Computed values

DFT-LDA run on Se4SnV (space group P-3m1, trigonal), +0.75% biaxial strain in the (0001) plane finished: density of states within about 0.2 eV of the Fermi level = 0.499 states/eV per atom, spin polarisation near the Fermi level = 72.77 %, largest spin moment on one atom = 1.429 μB
revPBE run on C5Ti4W (space group R-3m, rhombohedral), +2% uniaxial strain along [0001] finished: density of states within about 0.2 eV of the Fermi level = 0.220 states/eV per atom
DFT-LDA run on GaSnV6 (space group Pm-3, cubic), spins ferromagnetic finished: density of states within about 0.2 eV of the Fermi level = 1.785 states/eV per atom, largest spin moment on one atom = 0.000 μB
GGA-PBEsol run on C5Mo2Ta2W (space group P3m1, trigonal), +3% biaxial strain in the (0001) plane finished: density of states within about 0.2 eV of the Fermi level = 0.424 states/eV per atom, energy relative to the unstrained cell = 40.48 meV/atom, mean in-plane stress, positive in tension = 20.20 GPa
RPBE run on BCV (space group P-6m2, hexagonal) finished: density of states within about 0.2 eV of the Fermi level = 0.623 states/eV per atom, mean Fermi velocity = 4.499 10⁵ m/s
GGA-PBEsol run on body-centered cubic zirconium finished: density of states within about 0.2 eV of the Fermi level = 1.677 states/eV per atom, mean Fermi velocity = 4.287 10⁵ m/s, Drude plasma energy (mean over directions) = 6.637 eV, resistivity times mean free path, ρλ (mean over directions) = 5.557 10⁻¹⁶ Ω m², energy relative to the hcp structure = 65.86 meV/atom
rVV10 run on Ge2InSbTe5 (space group P3m1), +3% uniaxial strain along [1-100], other dimensions held (remark: doubtful) finished: density of states within about 0.2 eV of the Fermi level = 0.316 states/eV per atom
DFT-LDA run on MgPtY (space group P-62m, hexagonal) finished: density of states within about 0.2 eV of the Fermi level = 0.751 states/eV per atom
r²SCAN run on InGaNSb (space group Pmm2) finished: density of states within about 0.2 eV of the Fermi level = 0.262 states/eV per atom, mean Fermi velocity = 8.048 10⁵ m/s
AM05 run on Pd (space group Fm-3m) finished: density of states within about 0.2 eV of the Fermi level = 2.112 states/eV per atom, mean Fermi velocity = 2.974 10⁵ m/s, Drude plasma energy (mean over directions) = 7.455 eV, resistivity times mean free path, ρλ (mean over directions) = 4.130 10⁻¹⁶ Ω m² [measured: plasma energy 5.46 eV (Drude fit by eye to infrared optical constants)]
DFT-LDA run on Mo2NiPt (space group Pmmm, orthorhombic), on the lattice of Fe2PtNi finished: density of states within about 0.2 eV of the Fermi level = 0.762 states/eV per atom, mean Fermi velocity = 3.842 10⁵ m/s
r²SCAN run on Sb2Sn3 (space group Pn-3m, cubic) (remark: doubtful: the k-mesh, or the interpolation on it, may be too coarse) finished: density of states within about 0.2 eV of the Fermi level = 0.329 states/eV per atom
WC run on NaTl-type lithium aluminide finished: density of states within about 0.2 eV of the Fermi level = 0.173 states/eV per atom, mean Fermi velocity = 5.520 10⁵ m/s
vdW-DF-cx run on TlBi2 (space group P6/mmm) finished: density of states within about 0.2 eV of the Fermi level = 0.488 states/eV per atom, mean Fermi velocity = 10.48 10⁵ m/s
LDA+SOC run on AgC2Ga2In (space group P-3m1, trigonal), at 3 GPa finished: density of states within about 0.2 eV of the Fermi level = 0.263 states/eV per atom
GGA-PBE run on MoSb (space group P63/mmc, hexagonal), on the lattice of CrSb finished: density of states within about 0.2 eV of the Fermi level = 1.144 states/eV per atom, mean Fermi velocity = 3.093 10⁵ m/s, largest spin moment on one atom = 0.000 μB